Computed values

chalcopyrite cadmium silicon arsenide, biaxial ε∥ = +2%, (100) plane; DFT-HSE06; lattice constant c 11.18 angstrom; ρ_calc 4.925 g/cm3; nearest-neighbor distance averaged over all atoms 2.451 angstrom; shortest center-to-vertex distance in the Cd coordination polyhedron 2.663 angstrom; maximum distance from Cd to its first-shell neighbors 2.670 angstrom; ε⊥ (normal to the (100) plane) -1.947 % [experiment: unstrained CdSiAs2 (chalcopyrite, I-42d): a = 5.884, c = 10.882 Å (298 K), density = 5.12 g/cm³ (298 K, X-ray)]
cesium potassium zirconium fluoride CsKZrF6 (P312), biaxial ε∥ = -1.5%, (10-10) plane; DFT-r2SCAN; lattice constant c 5.701 angstrom; ρ_calc 3.053 g/cm3; nearest-neighbor distance averaged over all atoms 2.194 angstrom; shortest center-to-vertex distance in the F coordination polyhedron 2.018 angstrom; maximum distance from F to its first-shell neighbors 2.020 angstrom; ε⊥ (normal to the (10-10) plane) 1.459 %
niobium zinc carbide Nb2ZnC (P63/mmc), biaxial ε∥ = +2%, (10-10) plane; DFT-r2SCAN; lattice constant c 13.91 angstrom; ρ_calc 7.334 g/cm3; nearest-neighbor distance averaged over all atoms 2.353 angstrom; shortest center-to-vertex distance in the C coordination polyhedron 2.170 angstrom; maximum distance from C to its first-shell neighbors 2.192 angstrom; ε⊥ (normal to the (10-10) plane) -1.406 %
lanthanum molybdenum oxide La6MoO12 (R-3), biaxial ε∥ = +0.75%, (10-10) plane; DFT-r2SCAN; lattice constant c 10.01 angstrom; ρ_calc 6.077 g/cm3; nearest-neighbor distance averaged over all atoms 2.192 angstrom; shortest center-to-vertex distance in the La coordination polyhedron 2.324 angstrom; maximum distance from La to its first-shell neighbors 2.804 angstrom; ε⊥ (normal to the (10-10) plane) -0.698 %
CrSbF6 (R-3); DFT-HSE06; lattice constant c 14.20 angstrom; ρ_calc 3.642 g/cm3; nearest-neighbor distance averaged over all atoms 1.949 angstrom; shortest center-to-vertex distance in the Sb coordination polyhedron 2.192 angstrom; maximum distance from Sb to its first-shell neighbors 2.192 angstrom
Tl2HgSiSe4 (I-42m), -1.5% biaxial strain in the (100) plane; DFT-HSE06; lattice constant c 6.684 angstrom; ρ_calc 7.176 g/cm3; nearest-neighbor distance averaged over all atoms 2.602 angstrom; shortest center-to-vertex distance in the Hg coordination polyhedron 2.690 angstrom; maximum distance from Hg to its first-shell neighbors 2.690 angstrom; ε⊥ (normal to the (100) plane) 1.288 % [experiment: unstrained Tl2HgSiSe4 (tetragonal, I-42m): density = 7.39 g/cm³ (X-ray density); unstrained Tl2HgSiSe4 (I-42m): a = 8.003, c = 6.688 Å]
cobalt niobium silicide Co2NbSi2 (I4/mmm), biaxial ε∥ = +1.6%, (100) plane; DFT-r2SCAN; lattice constant c 9.858 angstrom; ρ_calc 6.921 g/cm3; nearest-neighbor distance averaged over all atoms 2.327 angstrom; shortest center-to-vertex distance in the Si coordination polyhedron 2.207 angstrom; maximum distance from Si to its first-shell neighbors 2.350 angstrom; ε⊥ (normal to the (100) plane) -1.276 %
GaBNAs (P-6m2), P = 0.5 GPa; r2SCAN+D3(BJ) (remark: doubtful: two programs disagree under rev-vdW-DF2); lattice constant c 6.805 angstrom
InSb3N2As2 (P3m1); DFT-r2SCAN (remark: doubtful); lattice constant c 18.88 angstrom
strontium rhenium germanide SrReGe (P4/nmm); DFT-PBEsol (remark: doubtful); lattice constant c 9.466 angstrom
strontium bismuth oxide SrBi2O6 (P-31m), biaxial ε∥ = +4.5%, (10-10) plane; DFT-HSE06; lattice constant c 5.635 angstrom; ρ_calc 6.586 g/cm3; nearest-neighbor distance averaged over all atoms 2.149 angstrom; shortest center-to-vertex distance in the Sr coordination polyhedron 2.622 angstrom; maximum distance from Sr to its first-shell neighbors 2.732 angstrom; ε⊥ (normal to the (10-10) plane) -3.138 % [experiment: unstrained SrBi2O6 (P-31m): a = 5.541, c = 5.34 Å (diffraction)]
Ba10CaLa (I4/mmm), -2% biaxial strain in the (100) plane; DFT-r2SCAN; lattice constant c 29.62 angstrom; ρ_calc 3.710 g/cm3; nearest-neighbor distance averaged over all atoms 4.143 angstrom; shortest center-to-vertex distance in the La coordination polyhedron 4.032 angstrom; maximum distance from La to its first-shell neighbors 4.120 angstrom; ε⊥ (normal to the (100) plane) 0.820 %